At the r²SCAN+rVV10 level, rhombohedral gold (R-3c, No. 167) shows a mean atomic volume of 17.8 Å³/atom. Measurements on Au (Fm-3m) find a volume of 16.96 Å³/atom (diffraction).

According to hybrid DFT (HSE06), calcite calcium carbonate (R-3c, No. 167) has a magnetic moment of 0.00 μ_B/atom.

At the r²SCANh level, triclinic Sr8InSn7O24 (P-1, No. 2) shows a mean atomic volume of 13.3 Å³/atom.

At the DFT (r2SCAN) level, orthorhombic ScCu14Al (Pmm2, No. 25) shows a magnetic moment of 0.00 μ_B/atom.

At the DFT (r2SCAN) level, the (10-10) surface of Ba3Sr4Ge13 (P3) shows an E_surf of 0.52 J/m².

At the r²SCAN+rVV10 level, a (100) slab of zircon-type hafnium orthosilicate shows an ionization potential (IP) of 7.81 eV.

According to hybrid DFT (HSE06), MgIn2S4 (I-42m) has a computed minimum direct energy gap of 2.79 eV, a ρ of 3.54 g/cc and a signed distance to the hull of all other phases (positive above) of 24 meV atom⁻¹. In the lab, MgIn2S4 (spinel, Fd-3m) shows a density of 4.132 g/cm³ (X-ray density).

According to DFT (r2SCAN), La7Pt4Sn2 (I4cm) has a formation energy from the elements of -1.05 eV per atom.

According to r²SCAN+rVV10, triclinic Cs6Tl2YTe4F23 (P-1, No. 2) has a formation energy from the elements of -2.64 eV per atom.

At the DFT (r2SCAN) level, NaBa2Sr2SiS4 (I-4) shows a signed distance to the hull of all other phases (positive above) of 53 meV atom⁻¹ and an atomisation energy per atom of 4.44 eV per atom.

At the DFT (r2SCAN) level, trigonal LiMn2Si2Te6 (P-31c, No. 163) shows a ρ of 5.23 g/cc, a signed distance to the hull of all other phases (positive above) of 52 meV atom⁻¹, an atomisation energy per atom of 3.21 eV per atom and a total DOS at the Fermi energy of 0.25 per eV per atom.

At the r²SCAN+rVV10 level, triclinic PdRuIr2Te8 (P-1, No. 2) shows a magnetic moment of 0.00 μ_B/atom.

According to DFT (r2SCAN), tetragonal Sr4GeTe2 (I-42d, No. 122) has a shear modulus μ of 19 GPa and a Young's modulus E of 48 GPa.

According to DFT-PBEsol, CsBa2La11Cu20Au4 (R-3m) has a ρ of 7.49 g/cc, a signed distance to the hull of all other phases (positive above) of 27 meV atom⁻¹ and a total DOS at the Fermi energy of 0.69 per eV per atom.

At the r²SCAN+rVV10 level, the (110) surface of Ag2ZnSnS4 (I-4) shows an E_surf of 0.76 J/m².

According to derived from HSE06, and from the study of self-trapping (r²SCAN, with the carrier's self-interaction removed), palmierite-type Ba3Nb2O8 has a computed energy gap minus the level depth of the self-trapped hole polaron of 3.53 eV.